With r²SCAN+rVV10, we obtain for the (111) surface of Tl4In2Se5 in P4132 (remark: perhaps lowered by a distortion) a γ_surf of 0.23 J/m². With DFT (r2SCAN), we obtain for Sn₂FeGe in P-3m1 a volume of 25.7 A^3/atom. Calculations on CuCoVTiCa in Imma with DFT (r2SCAN) (remark: the magnetic order is undecided) yield a maximum local magnetic moment of 1.41 μB, a volume magnetization μ_0M of 0.00 T, a magnitude of the spin polarisation of the Fermi-level density of states of 0.00 % and an energy gain of the FM state over the most stable alternative spin configuration of -2 meV per magnetic atom. Calculations on Ga₁₄Fe₃La₂ in I4mm (u: 5.6, double counting: fixed, bands: r2scan, kelvin: 600) with r²SCAN+DMFT at 600 K with U = 5.6 eV and a fixed double counting yield a smaller of the magnetic-ion shares of the valence and conduction band edge states in DMFT, taken as 0 when no gap exists or a wide band sets it of 0.00 %. With DFT (PBEsol), we obtain for ZrNb3Fe8 in P-4m2 (remark: the magnetic order is undecided) a net magnetic moment μ of 0.00 μ_B/atom. With r²SCAN+DMFT at 600 K with a fixed double counting, paramagnetic, we obtain for V₆YS₈ in R-3 (double counting: fixed, bands: r2scan, kelvin: 600) an energy gap from paramagnetic DMFT of 0.0 eV, a maximum single-axis long-lived local moment of the paramagnetic phase from DMFT of 0.47 μB and a largest equal-time local moment along one axis in DMFT of 1.88 μB. Calculations on MoV₂S₆ in P6₃/mcm with r²SCAN+rVV10 (remark: the magnetic order is undecided) yield a maximum local magnetic moment of 0.61 μB, a volume magnetization μ_0M of 0.12 T, a magnitude of the spin polarisation of the Fermi-level density of states of 73 % and an energy gain of the FM state over the most stable alternative spin configuration of 0.0 meV per magnetic atom. With r²SCAN+rVV10, we obtain for CuMgYAs₂ in P3m1 a theoretical density of 5.33 g/cm³, a signed distance to the hull of all other phases (positive above) of 22 meV/atom and a cohesive energy of 4.26 eV/atom. With r²SCAN+rVV10, we obtain for SnGaAg₃O₅ in P-1 (without spin polarization) a theoretical density of 7.40 g/cm³ and a cohesive energy of 4.22 eV/atom. With r²SCAN+U, we obtain for Fe₃YSr₂O₈ in P4/mmm a bulk modulus of 149 GPa. With hybrid DFT (HSE06), we obtain for TiBe₃MgB₃P₃O₁₈ in P-6c2 a computed lowest direct bandgap of 4.27 eV, a theoretical density of 2.71 g/cm³ and a signed distance to the hull of all other phases (positive above) of 50 meV/atom. With DFT (r2SCAN), we obtain for Y2NiSi2 in C2/m a maximum local magnetic moment of 0.17 μB, a volume magnetization μ_0M of 0.08 T and a magnitude of the spin polarisation of the Fermi-level density of states of 37 %. Experimentally, KClO3 (P21/m) has a band gap of 8.0 eV (reflection and photoemission yield spectra). Calculations on KClO₃ in P-6 (without spin polarization) with DFT (r2SCAN) yield a computed band gap of 5.66 eV. With DFT (r2SCAN), we obtain for SnGeP₄ in Pbam a bulk modulus of 20 GPa. Calculations on CoV₆P in Pm-3 with DFT (r2SCAN) yield a ΔE_f of -0.38 eV/atom. Calculations on AgNOF₄ in P2₁/c (compare: mixture) with DFT (LDA) yield a volume in the local-density approximation of 12.97 A^3/atom and a LDA-calculated formation enthalpy ΔH_f at 0 K of -1.029 eV/atom. With DFT (r2SCAN), we obtain for Re₄MoWC₄ in P-6m2 a theoretical density of 16.10 g/cm³, a signed distance to the hull of all other phases (positive above) of 16 meV/atom, a cohesive energy of 7.52 eV/atom and a density of states at the Fermi energy of 0.25 per eV per atom. With DFT (r2SCAN), we obtain for TiMg₃O₅ in C2/c a ΔE_f of -3.10 eV/atom. In experiments on Bi2O3 (alpha, monoclinic, P21/c), the bulk modulus is 85.4 GPa (powder, 300 K, high-pressure synchrotron XRD). With DFT (r2SCAN), we obtain for Bi₂O₃ in P-3m1 a bulk modulus of 128 GPa. With DFT (PBEsol), we obtain for NiTh4N4 in I4/mmm (compare: mixture) a PBEsol equilibrium volume of 16.21 A^3/atom and an E_f (PBEsol) of -1.496 eV/atom. Calculations on GaCu₃Mn₆ in P4mm (double counting: fixed, kelvin: 600) with r²SCAN+DMFT at 600 K with a fixed double counting, paramagnetic yield an energy gap from paramagnetic DMFT of 0.0 eV. With r²SCAN+rVV10, we obtain for Co₂La₂S₅ in Cmc2₁ a theoretical density of 5.04 g/cm³, a signed distance to the hull of all other phases (positive above) of 59 meV/atom and a cohesive energy of 5.33 eV/atom. With DFT (PBEsol), we obtain for Nb₄HfN₃ in I4/mmm a net magnetic moment μ of 0.00 μ_B/atom. With DFT (r2SCAN), we obtain for Fe6AlGe in P4/mmm a net magnetic moment μ of 1.84 μ_B/atom. With HSE06 fit to orders, Monte Carlo, we obtain for CuFe2O2F4 in P42/mnm (transition: Néel) a Néel temperature from HSE06 energy mapping of 207 K. With r²SCAN+U, we obtain for ScMnMgO₄ in P4₁22 a ΔE_f of -2.96 eV/atom. With DFT (r2SCAN), we obtain for AgBaAs in P6₃/mmc an average sound velocity v_m of 2.49 km s⁻¹, a longitudinal sound velocity along the fastest direction of 4.20 km s⁻¹, a min. single-crystal sound speed (all directions) of 2.12 km s⁻¹, an acoustic impedance Z (polycrystal) of 24.4 MRayl and a minimum lattice thermal conductivity at 300 K (Cahill model) of 0.49 W m-1 K-1. Calculations on BiV3O6 in Pbcm with r²SCAN+U+rVV10 yield a computed band gap of 0.93 eV. With DFT (r2SCAN), we obtain for Pd2InF7 in C2221 an energy gain of the FM state over the most stable alternative spin configuration of -77 meV per magnetic atom. With r²SCAN+rVV10, we obtain for Fr₂SbH in I4mm a computed band gap of 0.82 eV. Calculations on Bi2FePdO6 in P-1 with r²SCAN+U+rVV10 yield a volume of 12.4 A^3/atom. Calculations on TiThO₄ in I4₁/a with hybrid DFT (HSE06) yield a computed band gap of 5.44 eV.